Calculations on Hf₂PtS₂Se₄ in Cm (+2% uniaxial strain along [001]) with HSE06+D3(BJ) yield a calculated min. direct gap of 1.664 eV.

Calculations on Bi₂O₂Se (bismuth oxyselenide) in I4/mmm (+1.5% uniaxial strain along [100]) with HSE06 hybrid DFT yield a calculated min. direct gap of 1.986 eV, a mh* (harmonic average over directions) of 0.455 m_0, a strain energy Es of 1.671 meV/atom and a uniaxial stress (+ tensile, − compressive) of 1.956 GPa. In the lab, unstrained Bi2O2Se (I4/mmm) shows a hole mass of 0.3 m_e (single crystal, transverse, ARPES).

With HSE06 hybrid DFT, we obtain for ordered Ga₀.₈Al₀.₂P in R3m a calculated min. direct gap of 2.701 eV.

With HSE06@PBE, we obtain for Zr2GeSiO8 in I-4 a calculated min. direct gap of 6.338 eV.

With TPSSh, we obtain for YTaN₂O in P4mm (at 5 GPa) a calculated min. direct gap of 1.900 eV. Experimentally, YTaN2O (alloy, Pnma) at ambient pressure has a band gap of 2.1 eV (diffuse reflectance).

With HSE06 hybrid DFT, we obtain for ordered PbS₀.₂₅Se₀.₅Te₀.₂₅ in R3m a calculated min. direct gap of 0.912 eV.

Calculations on InGa3S4 in R3m (at 8 GPa) with r2SCAN+D4 yield a calculated min. direct gap of 2.035 eV.

With HSE06 hybrid DFT, we obtain for Al4P2AsSb in P3m1 a calculated min. direct gap of 1.062 eV.